DFT results

Calculations on Sc6Ga2N in Fm-3m with DFT (r2SCAN) yield an electronic density of states near the Fermi level (within about 0.4 eV) of 0.860 states/eV per atom.
Calculations on a cadmium-on-silver substitution in AgCo₂Sc₅ in Fmmm (1 out of 4) with hybrid DFT (HSE06) yield an electronic density of states near the Fermi level (within about 0.4 eV) of 0.733 states/eV per atom.
With r²SCAN+SOC, we obtain for Sc3Zr3FeBi2 in P-62m an electronic density of states near the Fermi level (within about 0.4 eV) of 1.110 states/eV per atom.
Experiment gives Fe3Si (Fm-3m) an ordered moment of 1.35 μB (DO3 ordered, for Fe, polarized neutron diffraction). Calculations on Fe3Si in Fm-3m with AM05 yield an electronic density of states near the Fermi level (within about 0.4 eV) of 0.917 states/eV per atom, a spin polarisation near the Fermi level of 13.49 % and a highest spin magnetic moment among all atomic sites of 2.428 μ_B.
Calculations on the neutral scandium vacancy (next to 4 Ga and 4 Zn) in GaSc₃Zn₂ in P4/mmm (periodic cell with 24 atoms) with HISS yield an electronic density of states near the Fermi level (within about 0.4 eV) of 0.486 states/eV per atom.
With r²SCAN+D3(BJ)+SOC, we obtain for a selenium-on-carbon substitution in AlC₂Zr₃ MAX phase (1 out of 12) an electronic density of states near the Fermi level (within about 0.4 eV) of 0.288 states/eV per atom.
With hybrid DFT (HSE06), we obtain for GeIrSr₂ in Amm2 an electronic density of states near the Fermi level (within about 0.4 eV) of 0.450 states/eV per atom.
With HSE12, we obtain for the neutral rhodium self-interstitial in LaP₂Rh₂ in P3₂21 (periodic cell with 30 atoms) an electronic density of states near the Fermi level (within about 0.4 eV) of 0.296 states/eV per atom.
With DFT-PBEsol, we obtain for C₇Ta₆V in R3̄m an electronic density of states near the Fermi level (within about 0.4 eV) of 0.350 states/eV per atom.
Calculations on Li in Immm with DFT (LDA) yield an electronic density of states near the Fermi level (within about 0.4 eV) of 0.475 states/eV per atom.
Calculations on a gallium-on-cobalt substitution (site 4 of 4) in Co₇Cu in R3̄m (14.3% Ga doping) with OFR2 yield an electronic density of states near the Fermi level (within about 0.4 eV) of 0.902 states/eV per atom, a spin polarisation near the Fermi level of -64.66 %, a net spin magnetic moment per cell of 10.16 μ_B and a highest spin magnetic moment among all atomic sites of 1.773 μ_B.
Calculations on CSSc₂ in P6₃/mmc with r²SCAN+SOC yield an electronic density of states near the Fermi level (within about 0.4 eV) of 0.049 states/eV per atom.
With hybrid DFT (HSE06), we obtain for Zn substituting for Mg in MgSc2Ni in P4/mmm (1 in 8) an electronic density of states near the Fermi level (within about 0.4 eV) of 0.534 states/eV per atom.
With DFT-PBEsol, we obtain for Li substituting for Ir in NbIr in P4/mmm (1 in 16) an electronic density of states near the Fermi level (within about 0.4 eV) of 0.782 states/eV per atom.
With mBEEF, we obtain for the neutral titanium vacancy in AlNi₂Ti in P6₃/mmc (periodic cell with 32 atoms) an electronic density of states near the Fermi level (within about 0.4 eV) of 0.700 states/eV per atom.
With DFT (r2SCAN), we obtain for the neutral oxygen vacancy (site 3 of 3) in Ag₂O₇P₂ in C2/m (periodic cell with 33 atoms) an electronic density of states near the Fermi level (within about 0.4 eV) of 0.303 states/eV per atom.